Within hybrid DFT (HSE06), Cr3MnSe8 (R-3m) is found to have a net magnetization of 0.84 μB/atom.

Within DFT-PBEsol, ULi3O4 (Pmmm, no. 47) is found to have a net magnetization of 0.12 μB/atom.

Within rMS-RPBEl, Co5NbTi4 (P4/mmm, no. 123) is found to have a net magnetization of 0.38 μB/atom.

Within MS-PBEl, MnB2SiO6 (R-3) is found to have a net magnetization of 0.50 μB/atom.

Within hybrid DFT (HSE06), SmInTeSe (R3m) is found to have a net magnetization of 1.43 μB/atom.

Ni8CoFe3 (Cmmm, no. 65) (+1.5% biaxial strain parallel to (001), zero out-of-plane strain) was studied in mBEEF, where its net magnetization equals 1.40 μB/atom.

Within mBEEF, Ni5Mn (P-62m, no. 189) (biaxially strained by -1.5% in the (0001) plane) is found to have a net magnetization of 1.15 μB/atom.

W2Co3Cu (R-3m) was studied in AM05, where its net magnetization equals 0.45 μB/atom.

Nb2VCr2N5 (P1, no. 1) (P1-ordered) was studied in hybrid DFT (HSE06) (remark: doubtful: the cells may be in different spin or electronic states, so their differences needn't come from the stated change), where its net magnetization equals 0.50 μB/atom.

SnZnMn6N2 (P4/mmm, no. 123) (+3% uniaxial strain parallel to [100]) was studied in hybrid DFT (HSE06), where its net magnetization equals 2.25 μB/atom.

Mg6MnAs2 (P-62m) (+1.5% uniaxial strain along [0001]) was studied in TM, where its net magnetization equals 0.43 μB/atom.

Al3Np (Pm-3m, no. 221) (+4.5% uniaxial strain parallel to [110]) was studied in SCAN+rVV10 (remark: not the ground state), where its net magnetization equals 1.05 μB/atom.

NiF2 (nickel difluoride) (Pa-3, no. 205) (constrained to the PdF2 lattice) was studied in DFT (r2SCAN), where its net magnetization equals 0.67 μB/atom.

ReRbF6 (Fm-3m, no. 225) was studied in DFT (r2SCAN), where its net magnetization equals 0.25 μB/atom.

Within DFT (r2SCAN), MnCrSc2CSi2 (Cm, no. 8) (Cm site ordering, fraction of unlike pairs = 100%) (remark: doubtful) is found to have a net magnetization of 0.04 μB/atom.

Within HSEsol, TiUCsTe5 (Pmma, no. 51) is found to have a net magnetization of 0.33 μB/atom.

ZnMnPbF6 (P312, no. 149) was studied in rSCAN, where its net magnetization equals 0.56 μB/atom.

PtCo6Ge4 (P3m1, no. 156) (biaxially strained by -3% in the (0001) plane) was studied in DFT-PBEsol, where its net magnetization equals 0.31 μB/atom.

Co2Pd3 (Cmmm, no. 65) (120° spin spiral) was studied in DFT-PBEsol, where its net magnetization equals 0.00 μB/atom.

Within DFT (r2SCAN), Fe3Ni7 (C2/m) (+3% biaxial strain in the (001) plane) is found to have a net magnetization of 1.44 μB/atom. Measurements on unstrained Fe0.3Ni0.7 (alloy, Fm-3m) find a saturation moment per atom of 1.26 μB (magnetisation).

Within PBEsol+SOC, Sn2VTaSe8 (P-1, no. 2) is found to have a net magnetization of 0.12 μB/atom.

Within hybrid DFT (HSE06), Mg2CuSrF8 (Cmmm, no. 65) is found to have a net magnetization of 0.08 μB/atom.

NiPt2Co3 (P3m1, no. 156) (constrained to the Ru3Pt2Ni lattice) was studied in DFT (r2SCAN), where its net magnetization equals 1.25 μB/atom.

Within r²SCAN+D3(BJ)-ATM, Ag2Cu2Rh3 (I4mm, no. 107) is found to have a net magnetization of 0.05 μB/atom.